Simulation summary

Q: What does GW (G₀W₀@PBEsol) give for Ca2BiCl [P3m1] (lattice parameters set to Ca2SbCl values)?
A: The calculated smallest direct gap is 1.418 eV.

Task: estimate the r2SCAN+rVV10 result for AgInAsCl [P3m1] ((0001) in-plane biaxial strain of +2%, no out-of-plane cell relaxation).
Answer: calculated smallest direct gap 0.629 eV

Task: estimate the DFT-HSE06 result for HfTiS4 [P-3m1] ((0001) in-plane biaxial strain of +2%, no out-of-plane cell relaxation).
Answer: calculated smallest direct gap 1.022 eV

Q: What does GW (G₀W₀@PBE) give for AlBP2 [R3m]?
A: The calculated smallest direct gap is 2.317 eV.

Task: estimate the B3LYP result for TiGeO4 [Cmmm] (-2% isotropic strain within the (100) plane).
Answer: calculated smallest direct gap 3.178 eV

Task: estimate the PBE0 result for HfTiO4 [I-4m2] (20 GPa).
Answer: calculated smallest direct gap 5.089 eV

Q: What does r2SCAN+rVV10 give for SiSSe [P3m1] (on the lattice of GeSSe)?
A: The calculated smallest direct gap is 1.684 eV.

Task: estimate the DFT-PBEsol result for SnSi3O8 [C2/m] (-3% strain applied along the [010] axis).
Answer: calculated smallest direct gap 3.641 eV

Task: estimate the r2SCANh+D4 result for hexagonal La2O3 [P-3m1].
Answer: calculated smallest direct gap 5.228 eV
Experiment gives La2O3 (C-form, Ia-3) an optical gap of 5.6 eV (film, onset of strong absorption, UV absorption edge).

Q: What does r2SCANh give for GeSiO4 [Cmmm]?
A: The calculated smallest direct gap is 4.427 eV.

Q: What does DFT (LDA) give for Ga5P3As2 [R3m]?
A: The calculated smallest direct gap is 0.589 eV.
In experiments on GaP0.6As0.4 (alloy, F-43m), the smallest direct gap is 2.16 eV (polycrystal, 1e+17 carriers per cm³, 300 K, electroreflectance).

Task: estimate the DFT-PBEsol result for La2Ti2O7 [Cmc21].
Answer: calculated smallest direct gap 2.894 eV
Experiment gives La2Ti2O7 (monoclinic perovskite, P21) a band gap of 3.8 eV.

Q: What does DFT-r2SCAN give for B1 MgO?
A: The calculated smallest direct gap is 5.729 eV.
Experiment gives it a band gap of 7.8 eV (rock-salt, approximate).

Task: estimate the B3LYP result for In3Ga2P3As2 [R3m] (1 GPa).
Answer: calculated smallest direct gap 1.176 eV

Q: What does DFT (LDA) give for cubic double perovskite Ba2YNbO6 (+1.5% isotropic strain within the (001) plane)?
A: The calculated smallest direct gap is 2.699 eV.
Experiment gives unstrained Ba2YNbO6 (Fm-3m) a band gap of 3.8 eV (powder, diffuse reflectance).

Task: estimate the revPBE result for PbHfO3 [P4mm].
Answer: calculated smallest direct gap 2.761 eV
In experiments on PbHfO3 (perovskite, Pbam), the band gap is 3.4 eV (optical measurement).

Q: What does DFT-r2SCAN give for Sn3Si2GeO12 [P2]?
A: The calculated smallest direct gap is 2.728 eV.

Task: estimate the GW (G₀W₀@PBE) result for HfZrO4 [P-4m2] (+1.5% isotropic strain within the (001) plane).
Answer: calculated smallest direct gap 5.690 eV

Task: estimate the r2SCAN+rVV10 result for SI [Aea2].
Answer: calculated smallest direct gap 1.829 eV

Q: What does DFT-PBE give for β-Si3N4 [P6_3/m] (P63/m symmetry prior to optimization)?
A: The calculated smallest direct gap is 4.448 eV.
Experimentally, Si3N4 (c (cubic), Fd-3m) has a band gap of 4.8 eV.

Task: estimate the HSE06@PBE result for MgZn2O3 [P3m1].
Answer: calculated smallest direct gap 2.943 eV
In the lab, MgZn2O3 (alloy, P63mc) shows a band gap of 3.99 eV (film, optical transmission).

Task: estimate the PBE0@PBE result for HgZnS2 [Cm] (+1.5% isotropic strain within the (010) plane).
Answer: calculated smallest direct gap 1.984 eV

Q: What does DFT-PBE give for Ca2ScBiO6 [P4/mmm] (remark: doubtful: the gap is so narrow that the bands may be crossed or inverted)?
A: The calculated smallest direct gap is 0.132 eV.

Task: estimate the DFT-HSE06 result for tetragonal SiS2 [I-42d].
Answer: calculated smallest direct gap 3.989 eV

Task: estimate the r2SCAN+rVV10 result for GaAlSb2 [R3m].
Answer: calculated smallest direct gap 0.486 eV

Q: What does DFT-HSE06 give for Cu3AgBr4 [P-43m] (+2% biaxial strain in the (001) plane)?
A: The calculated smallest direct gap is 2.022 eV.

Q: What does HSE06@PBE give for HfSnO4 [R-3m] (15 GPa)?
A: The calculated smallest direct gap is 4.751 eV.

Task: estimate the HSE06@PBE result for InGa2AlO6 [R3].
Answer: calculated smallest direct gap 4.098 eV

Q: What does PBE0 give for Cu3VSeS3 [R3m]?
A: The calculated smallest direct gap is 3.150 eV.

Task: estimate the TASK result for Ge5Se4Te [C2/m] (0.5 GPa).
Answer: calculated smallest direct gap 0.336 eV

Q: What does rSCAN give for rutile HfO2?
A: The calculated smallest direct gap is 4.525 eV.
Measurements on HfO2 (monoclinic, P21/c) find a smallest direct gap of 5.61 eV (powder, 300 K, diffuse reflectance).

Task: estimate the DFT (LDA) result for Pb4Zn2SeTe5 [Pm] (+0.5% uniaxial strain along [100]).
Answer: calculated smallest direct gap 0.879 eV